First-principles data

PBEsol run on Ga₂AlP₃ (Cmc2₁), Cmc21 ordering, 33% unlike pairs finished: calculated band gap = 1.47 eV
PBEsol run on ordered In₀.₅Sc₀.₅N (P4̄m2), (001) biaxial strain, ε = +1% finished: lattice constant a = 3.535 Å, lattice constant c = 4.773 Å, density = 5.229 g/cm³, mean distance to the nearest neighbour = 2.114 Å, shortest distance from In to its first shell of neighbours = 2.171 Å, longest distance from In to its first shell of neighbours = 2.171 Å
r²SCAN run on Pb₂CdWO₆ (Imm2) finished: electron effective mass = 1.86 electron masses
PET-OMat-S (machine-learned potential) run on NbWMoC₃ (P6̄m2), P6̄m2 ordering, 0% unlike pairs finished: energy relative to the P3m1 order = 20.61 meV/atom
PBEsol run on zinc-blende Si₀.₅Ge₀.₅ (F4̄3m) finished: electron effective mass = 0.26 electron masses
MACE-MPA-0 (machine-learned potential) run on ordered Ba₀.₅Ca₀.₅F₂ (R3̄m), (112̄0) biaxial strain, ε = +1.5% finished: energy relative to the unstrained cell = 1.971 meV/atom, mean in-plane stress, positive in tension = 1.196 GPa
PBEsol run on Ca₂TiPbO₆ (P4/mmm) finished: density = 5.523 g/cm³, mean distance to the nearest neighbour = 2.127 Å, lattice constant a = 5.662 Å, lattice constant c = 4.044 Å, mean distance from the Ca site to its 12 nearest neighbours = 2.842 Å
PET-MAD-S 1.6 (machine-learned potential) run on CaZn₂P₂ (P3̄m1), (0001) biaxial strain, ε = -2% finished: volume = 18.5 Å³ per atom; vs expt.: unstrained CaZn2P2 (P-3m1): volume 19.31 Å³/atom (diffraction)
PET-MAD-S 1.6 (machine-learned potential) run on Zr4CN3 (Pm-3m), at 7.5 GPa finished: longitudinal speed of sound in a polycrystal = 7.970 km/s, transverse speed of sound in a polycrystal = 4.679 km/s, elastic Debye temperature = 675.2 K
PBE run on stannite-type Cu₂HgSnSe₄, +0.75% [001]/[110] shear strain finished: energy relative to the unstrained cell = 0.132 meV/atom, shear stress = 0.213 GPa
r2SCAN+D3(BJ) run on AuAlTe₂ (P3m1), (0001) biaxial strain, ε = -2.4% finished: calculated band gap = 0.00 eV
PBE run on ordered TiS₁.₅Se₀.₅, two-dimensional crystal, uniaxial strain ε_xx = -2%, x ∥ shortest lattice vector finished: energy relative to the unstrained cell = 3.407 meV/atom, uniaxial stress, positive in tension = -1.533 N/m
PBE run on AgTaP2 (R-3m) finished: volume = 17.5 Å³ per atom
PBEsol run on orthorhombic-I HfO₂, with the lattice vectors of TiO₂ finished: calculated band gap = 3.75 eV; vs expt.: unstrained HfO2 (phase not stated): band gap 5.8 eV (approximate)
mBJ run on KBe2BO3F2 (R32), -1.6% uniaxial strain along [11-20] finished: electron effective mass = 0.68 electron masses
PW91 run on ordered Sn₀.₂₅Ge₀.₂₅Si₀.₅O₂ (P1), +2.4% biaxial strain in (001), no Poisson relaxation finished: calculated band gap = 2.78 eV